Simulation summary

Compound & Symmetry & System & Theory & Remark & Result & expt. \\
\hline
ScYAl2O6 & P-3m1 & (0001) in-plane biaxial strain of -3% & DFT-PBE & doubtful & CBM effective mass 1.22 mₑ & - \\
ZrHf2S4Se2 & P3m1 & (0001) in-plane biaxial strain of +0.5% & PBE+D3(BJ) & - & lattice parameter a 3.669 angstrom; unit-cell parameter c 17.51 angstrom; crystallographic density Dx 5.972 g/cm3; mean nearest-neighbor separation 2.578 angstrom; minimum distance from Hf to its nearest neighbors 2.541 angstrom; longest Hf bond length in the first coordination shell 2.674 angstrom & - \\
Ag2PdO2 & Immm & +2.4% biaxial strain in the (001) plane & DFT-PBE & - & energy difference ΔE with respect to the unstrained lattice 7.826 meV/atom; average of the two in-plane principal stresses (tension taken as positive) 3.708 GPa & - \\
Pt4Ge3Si3 & P-6m2 & +2% uniaxial strain along [11-20] & DFT-PBE & - & unit-cell parameter c 12.34 angstrom; crystallographic density Dx 10.34 g/cm3; mean nearest-neighbor separation 2.526 angstrom; minimum distance from Pt to its nearest neighbors 2.474 angstrom; longest Pt bond length in the first coordination shell 2.785 angstrom; mean strain normal to the load axis -0.822 % & - \\
GaAlNAs & P3m1 & - & DFT-PBE & - & average DOS within approximately ±0.2 eV of the Fermi level 0.147 states/eV per atom & - \\
Ga4TeSeS2 & P3m1 & +2% strain applied along the [1-100] axis & PBE+D3(BJ) & - & lowest zone-centre optic mode frequency (negative when imaginary) 22.80 1/cm & - \\
TaSiC2 & P6_3mc & sheared by +5.4% between the [1-100] and [11-20] axes & DFT-PBEsol & - & mean nearest-neighbor separation 1.942 angstrom; minimum distance from C to its nearest neighbors 1.901 angstrom; longest C bond length in the first coordination shell 2.153 angstrom & - \\
In3Al2P5 & R3m & - & PET-OMat-S (machine-learned potential) & without LO-TO splitting & ω_max(Γ) 442 1/cm & - \\
MgZnSi2O6 & R3 & - & rigid-ion Morse (force field) & - & volume 9.2 Å3/atom & - \\
L12 PtNi3 & Pm-3m & - & WC & - & average DOS within approximately ±0.2 eV of the Fermi level 1.587 states/eV per atom; mean Fermi speed 2.613 10⁵ m/s; degree of spin polarisation around EF -64.86 %; maximum spin magnetic moment on a single atom 0.691 Bohr magnetons & - \\
Al2PAs & P-4m2 & (001) in-plane biaxial strain of +1.2% & PET-MAD-S 1.6 (machine-learned potential) & - & energy difference ΔE with respect to the unstrained lattice 2.280 meV/atom; average of the two in-plane principal stresses (tension taken as positive) 1.353 GPa & - \\
InScO3 & R32 & - & WC & - & CBM effective mass 0.35 mₑ & - \\
SnGeSi10 & Cm & - & WC & doubtful: the gap is so narrow that the bands may be crossed or inverted & theoretical smallest direct gap 0.197 eV & - \\
WO3 & P4/nmm & - & MS2 & - & volume 14.0 Å3/atom & volume 13.83 Å³/atom (diffraction) \\
RbTiSSe & Pmm2 & - & DFT (LDA) & - & crystallographic density Dx 3.424 g/cm3; mean nearest-neighbor separation 2.536 angstrom; lattice parameter a 3.910 angstrom; b lattice parameter 4.073 angstrom; unit-cell parameter c 7.442 angstrom; mean distance between the rubidium site and the 4 closest atoms 3.159 angstrom & - \\
CaLaAuSi3 & Amm2 & (001) in-plane biaxial strain of -0.75% & DFT (r2SCAN) & - & lattice parameter a 4.214 angstrom; b lattice parameter 8.702 angstrom; unit-cell parameter c 14.27 angstrom; crystallographic density Dx 5.843 g/cm3; mean nearest-neighbor separation 2.639 angstrom; minimum distance from La to its nearest neighbors 3.145 angstrom & - \\
InGaPAs & P-4m2 & (001) in-plane biaxial strain of -0.75% & PET-MAD-S 1.6 (machine-learned potential) & - & energy difference ΔE with respect to the unstrained lattice 0.825 meV/atom; average of the two in-plane principal stresses (tension taken as positive) -0.734 GPa & - \\
Mg2SSe & P-4m2 & - & DFT (r2SCAN) & - & theoretical smallest direct gap 3.476 eV & - \\
ZnBi2Te4 & - & 2D form, biaxially strained in plane by +3.6% & DFT (LDA) & - & CBM depth below vacuum 4.85 eV & - \\
CuPt-ordered GaAlAs2 & - & -1.5% strain applied along the [0001] axis & DFT (LDA) & - & lattice parameter a 3.998 angstrom; unit-cell parameter c 19.22 angstrom; crystallographic density Dx 4.616 g/cm3; mean nearest-neighbor separation 2.423 angstrom; minimum distance from Ga to its nearest neighbors 2.425 angstrom; longest Ga bond length in the first coordination shell 2.441 angstrom & - \\
TiAl2 & Cmcm & - & MACE-MPA-0 (machine-learned potential) & - & E_f -0.37 eV per atom & - \\
WMoS4 & P-6m2 & (0001) in-plane biaxial strain of +2% & DFT-PBE & - & theoretical bandgap 0.58 eV & unstrained WMoS4 (alloy, P63/mmc): band gap 1.4 eV (photoluminescence at ambient conditions) \\
Mo3AlC2 MAX phase & - & (0001) in-plane biaxial strain of -1.2% & DFT (r2SCAN) & - & volume 12.3 Å3/atom & - \\
Ti2MnGaSi3 & Cmcm & - & DFT-PBE & - & magnetic moment 0.23 Bohr magnetons per atom & - \\
Ga2AlB3N6 & P3m1 & - & PBE+D3(BJ) & - & average DOS within approximately ±0.4 eV of the Fermi level 0.260 states/eV per atom & - \\
Si3CGe2 & P3m1 & 8 GPa & DFT-PBEsol & - & volume 16.2 Å3/atom & - \\
Mn3AuZn2 & P-3m1 & - & DFT-PBEsol & - & magnetic moment 1.73 Bohr magnetons per atom & - \\
Al3InP4 & Amm2 & Ima2-ordered & AM05 & doubtful: it includes the strain energy of another functional's geometry & relative energy vs. P-43m ordering 6.407 meV/atom & - \\
HfZrC2 & R-3m & (0001) in-plane biaxial strain of -1% & DFT-PBEsol & - & average DOS within approximately ±0.2 eV of the Fermi level 0.147 states/eV per atom; energy difference ΔE with respect to the unstrained lattice 4.216 meV/atom; average of the two in-plane principal stresses (tension taken as positive) -5.404 GPa & - \\
KBiTe2 & R-3m & (0001) in-plane biaxial strain of -0.8% & DFT-PBE & - & CBM effective mass 0.15 mₑ & - \\
MgZn3S4 & P-43m & - & DFT-PBE & - & theoretical bandgap 2.27 eV & Zn0.75Mg0.25S (alloy, P63mc): band gap 3.95 eV (film, 300 K, optical transmission) \\
Au2Ni3Sb2 & Cm & - & DFT-PBE & - & crystallographic density Dx 11.30 g/cm3; mean nearest-neighbor separation 2.589 angstrom; lattice parameter a 11.90 angstrom; b lattice parameter 4.019 angstrom; unit-cell parameter c 5.304 angstrom; lattice angle β of the conventional cell 109.6 deg & - \\